First-principles data

| compound | symmetry | system | method | remark | atomic volume [Å³ per atom] | experimental value |
|---|---|---|---|---|---|---|
| SnPtS2Se2 | P-3m1 | - | r2SCAN+D3(BJ) | - | 22.5 | - |
| In5P4As | R3m | - | DFT-LDA | - | 25.4 | - |
| TaPtCu4 | F-43m | - | r2SCAN+rVV10 | - | 12.6 | - |
| K4CdAs2 | R-3m | - | DFT-LDA | - | 35.0 | volume = 38.42 Å³/atom (diffraction) |
| ZrVNbN3 | P3m1 | - | vdW-DF3-opt1 | - | 10.4 | - |
| Fe6BGe2 | P-62m | - | DFT (PBEsol) | - | 11.0 | - |
| elemental sulfur | P3_221 | - | r2SCAN+D3(BJ) | - | 24.0 | S (Fddd): volume = 26.15 Å³/atom (293 K, diffraction) |
| Cs2LiBiBr6 | Fm-3m | - | r2SCAN meta-GGA | - | 35.0 | - |
| GaGeSb | R-3m | - | r2SCAN meta-GGA | - | 26.9 | - |
| Sr3SSe2 | P-3m1 | 1 GPa | r2SCAN meta-GGA | - | 29.1 | - |
| Zn2Cd2SeTe3 | Amm2 | - | MACE-MPA-0+D3(BJ) (machine-learned potential) | - | 30.1 | - |
| Pb4SSeTe2 | Pm | - | r2SCAN+rVV10 | - | 31.9 | - |
| HgZn2SeTe2 | P2 | - | r2SCAN meta-GGA | - | 26.0 | - |
| RaAu2Cl6 | Immm | - | SCAN+rVV10 | - | 27.7 | - |
| α-stannous sulfide | - | - | PET-OMAD-S (machine-learned potential) | doubtful: it relaxed to a cell whose proportions differ from the given one's by over 8% | 23.2 | volume = 24.31 Å³/atom (diffraction) |
| WSTe | P-3m1 | +2.4% biaxial strain in the (0001) plane | r2SCAN+rVV10 | - | 22.6 | - |
| delafossite silver aluminium oxide | R-3m | uniaxial [1-100] strain of -1.5% | DFT (PBEsol) | - | 10.9 | unstrained AgAlO2 (P63/mmc): volume = 11.09 Å³/atom (diffraction) |
| WInAl2 | I4/mmm | - | HSE06 hybrid DFT | - | 16.6 | - |
| TiNb3C3 | R3m | - | HSE12s | - | 12.0 | - |
| clausthalite (lead monoselenide) | - | (110) biaxial strain, ε = -2.4% | HSE12 | - | 28.4 | unstrained PbSe (Fm-3m): volume = 28.71 Å³/atom (diffraction) |
| SbAlPAs | P-4m2 | - | DFT-LDA | - | 25.3 | - |
| Zr4NiPd | I422 | - | MACE-MPA-0 (machine-learned potential) | - | 19.6 | - |
| ScYPtGa | Amm2 | - | DFT-LDA | - | 19.8 | - |
| W2Nb | Cmcm | (100) biaxial strain, ε = -1.2% | r2SCAN meta-GGA | - | 16.3 | - |